Task: estimate the DFT-PBEsol result for ScAlN2 (space group R-3m) (-2.4% uniaxial strain along [11-20]) (remark: without LO-TO splitting).
Answer: highest zone-center phonon frequency 695 cm-1

Q: What does DFT (r2SCAN) give for Al₃GaSiO₈ (space group Cm)?
A: The density is 4.001 g/cm³, the mean distance to the nearest neighbour is 1.767 Å, the lattice constant a is 11.95 Å, the lattice constant b is 2.880 Å, the lattice constant c is 9.108 Å and the β of the conventional cell is 125.7 °.

Q: What does optB88-vdW give for Mg₄SnSe₅ (space group Immm)?
A: The mean electron effective mass is 0.30 m_e.

Q: What does vdW-DF-cx give for TiMo₂Ga (space group P4/mmm)?
A: The density of states within about 0.2 eV of the Fermi level is 0.529 states/eV per atom.

Experiment gives unstrained Co2MnGa (L21 full Heusler (Cu2MnAl type), Fm-3m) a saturation moment per atom of 1.012 μB (magnetometry).
Task: estimate the LAK result for L21 Co₂MnGa (+3% [111] uniaxial strain).
Answer: net magnetic moment 1.36 μB/atom

In experiments on ZrTiSe4 (P2/m), the volume is 23.13 Å³/atom (diffraction).
Task: estimate the r²SCAN+rVV10 result for ZrTiSe4 (space group P2/m).
Answer: volume 23.8 Å³/atom

Task: estimate the SevenNet-0 (machine-learned potential) result for spinel MgV₂O₄ (-0.8% [001] uniaxial strain) (remark: not the ground state).
Answer: energy relative to the unstrained cell -0.020 meV/atom and uniaxial stress, positive in tension 0.043 GPa

Q: What does PET-OMAD-S (machine-learned potential) give for Mg₃HfZr₅ (space group Cm)?
A: The volume is 22.4 Å³/atom.

Task: estimate the DFT (r2SCAN) result for RbAlBr₆ (space group P1).
Answer: volume 39.4 Å³/atom

Q: What does r²SCAN+D4 give for Ca₂Zn₃ (space group Immm) (remark: doubtful: it includes the strain energy of another functional's geometry)?
A: The formation energy is -0.26 eV/atom.

Q: What does MACE-MPA-0 (machine-learned potential) give for BiInO3 (space group Cm)?
A: The formation energy is -1.51 eV/atom.

Q: What does DFT (LDA) give for MgHfIrRh (space group F4̄3m)?
A: The density of states within about 0.2 eV of the Fermi level is 0.221 states/eV per atom, the mean Fermi velocity is 4.363 10⁵ m/s, the shear modulus (Hill average) is 79.38 GPa, the Young's modulus (Hill average) is 210.5 GPa, the elastic constant C11 is 276.0 GPa and the elastic constant C12 is 164.6 GPa.